r2SCAN meta-GGA predicts that AlB5N6 (No. 146) has a calculated minimum direct energy gap of 6.211 eV.

DFT (PBEsol) predicts that NaBiSTe (R3m) has a calculated minimum direct energy gap of 1.432 eV.

Experimentally, unstrained WS2 (P63/mmc) has a smallest direct gap of 1.97 eV (spectroscopic ellipsometry). HSE06+D3(BJ) gives 2H-WS2 (+2.4% shear strain between [0001] and [11-20]) a calculated minimum direct energy gap of 2.246 eV.

HSE06 hybrid DFT predicts that CaCdAl8O14 (No. 5) (+1.5% uniaxial strain along [010], other dimensions held) has a calculated minimum direct energy gap of 5.039 eV.

N12 gives Ga2AlNP2 (No. 44) (-1% biaxial strain in the (001) plane) a calculated minimum direct energy gap of 0.434 eV.

r2SCAN meta-GGA gives Cs2PdH4 (No. 136) (+3.6% uniaxial strain along [001]) a calculated minimum direct energy gap of 3.139 eV.

DD-RSH-CAM predicts that HfSnS4 (No. 15) has a calculated minimum direct energy gap of 1.942 eV.

HSE06 hybrid DFT predicts that Ca3SnS4 (P4/mmm) (at 6 GPa) has a calculated minimum direct energy gap of 0.432 eV.

DFT-LDA gives Pb2MgSnTe4 (No. 160) (+2% biaxial strain in the (11-20) plane, other dimensions held) a calculated minimum direct energy gap of 0.598 eV.

HSE06 hybrid DFT predicts that NaSnH (No. 40) (remark: doubtful) has a calculated minimum direct energy gap of 0.245 eV.

HSE06 hybrid DFT predicts that TiSiC2 (No. 156) has a calculated minimum direct energy gap of 1.745 eV.

HISS predicts that P2OS2 (Cmc21) (on the lattice of As2OS2) has a calculated minimum direct energy gap of 1.731 eV.